Simulation summary

When ScPdZn [No. 63] is calculated with DFT (r2SCAN), the rigidity modulus is 46 GPa and the modulus of elasticity is 122 GPa. When Sc3CO2 [No. 71] is calculated with r2SCAN+rVV10, the rigidity modulus is 141 GPa and the modulus of elasticity is 337 GPa. When MnFeCo2 [No. 123] is calculated with DFT (r2SCAN), the rigidity modulus is 125 GPa and the modulus of elasticity is 311 GPa. We ran DFT (LDA) on Sr3Ga2As4 [No. 15] and found that its rigidity modulus is 29 GPa and its modulus of elasticity is 72 GPa. When olivine MgFeSiO4 is calculated with r2SCAN+U, the rigidity modulus is 68 GPa and the modulus of elasticity is 175 GPa. We ran DFT (r2SCAN) on KAg7(P2O7)4 [No. 5] and found that its rigidity modulus is 27 GPa and its modulus of elasticity is 71 GPa. When Ga2VO4 [No. 74] is calculated with DFT (r2SCAN), the rigidity modulus is 80 GPa and the modulus of elasticity is 212 GPa. When LuMoO4 [No. 2] is calculated with DFT (r2SCAN), the rigidity modulus is 46 GPa and the modulus of elasticity is 121 GPa. When Zr4AlGe7 [No. 119] is calculated with DFT (r2SCAN), the rigidity modulus is 83 GPa and the modulus of elasticity is 202 GPa. When Nd7Se8 [No. 225] is calculated with r2SCAN+rVV10, the rigidity modulus is 39 GPa and the modulus of elasticity is 99 GPa. As measured, HgSe (F-43m) has a shear modulus of 14.8 GPa (isotropic average of measured elastic constants). We ran r2SCAN+rVV10 on zinc-blende mercury selenide [No. 216] and found that its rigidity modulus is 13 GPa and its modulus of elasticity is 35 GPa. When Ni3Si4 [Pnma] is calculated with DFT (r2SCAN), the rigidity modulus is 67 GPa and the modulus of elasticity is 176 GPa.